DFT results

Formula, Space group, Functional, Formation energy from the elements [eV/atom], experiment
orthorhombic Mn2V3O8, "Pca21, no. 29", r²SCAN+U, -2.3, -
rhombohedral Er5P4Se, "R-3m, no. 166", DFT (r2SCAN), -2.0, -
defect chalcopyrite cadmium indium selenide, "I-4, no. 82", r²SCAN+rVV10, -0.7, -
hexagonal SrAu5, "P6/mmm, no. 191", r²SCAN+rVV10, -0.5, -
hexagonal ZrTi2, "P6/mmm, no. 191", DFT (r2SCAN), 0.0, -
D019 Fe3Ga, -, DFT (PBEsol), -0.1, -
orthorhombic LaCu5Sn, "Pnma, no. 62", DFT (r2SCAN), -0.3, -
tetragonal Sc5GaTe4, "I4/m, no. 87", r²SCAN+rVV10, -1.2, -
monoclinic Ge3As2P, "C2/m, no. 12", r²SCAN+rVV10, 0.0, -
Cs2AgTaS4, Fddd, DFT (r2SCAN), -1.3, -
monoclinic Y2HgO4, "C2/m, no. 12", hybrid DFT (HSE06), -2.7, -
orthorhombic CaPd2As, "Pnma, no. 62", DFT (r2SCAN), -0.9, -
NaAg4F5, I4/m, r²SCAN+rVV10, -1.5, -
orthorhombic TiNb2B4, "Immm, no. 71", DFT (r2SCAN), -0.9, -
wurtzite boron monophosphide, -, DFT (r2SCAN), -0.5, "BP (cubic, F-43m): formation enthalpy -27.6 kcal/mol (298 K)"
tetragonal AgHg2InSe4, "I-42m, no. 121", DFT (r2SCAN), -0.4, -
cubic ordered Sn0.125Ge0.875, "P-43m, no. 215", DFT (r2SCAN), 0.0, -
Sc6Zr2N, C2/c, DFT (r2SCAN), -0.4, -
β-silver aluminium oxide, -, r²SCAN+rVV10, -2.1, -
TiCrC2, P63/mmc, DFT (PBEsol), -0.5, -
rhombohedral Hg3In2Se6, "R3, no. 146", HSEsol, -0.5, -
rhombohedral Li2TcCl6, "R-3, no. 148", r²SCAN+rVV10, -1.6, -
monoclinic Sr2MgTeO6, "C2/m, no. 12", r²SCAN+rVV10, -2.6, -
tetragonal Ti7Al24Sb, "P4/mmm, no. 123", DFT (r2SCAN), -0.3, -
triclinic MgVO3, "P-1, no. 2", DFT (r2SCAN), -2.8, -
hexagonal Fe3Al2Ge, "P63/mmc, no. 194", r²SCAN+rVV10, -0.1, -
tetragonal BaSn2Bi, "P4/mmm, no. 123", r²SCAN+rVV10, -0.5, -
monoclinic BaCa3Ni4(SO4)8, "C2, no. 5", r²SCAN+U, -2.0, -
tetragonal Mn3Al2Ge, "P4/mmm, no. 123", DFT (r2SCAN), -0.2, -
monoclinic Sc3In2Se6, "C2/m, no. 12", r²SCAN+rVV10, -1.5, -
FeB-type titanium monosilicide, "Pnma, no. 62", DFT (PBEsol), -0.8, formation enthalpy -143 kJ/mol (mass spectrometry)
rhombohedral Y5Hf3N8, "R-3m, no. 166", DFT (PBEsol), -1.9, -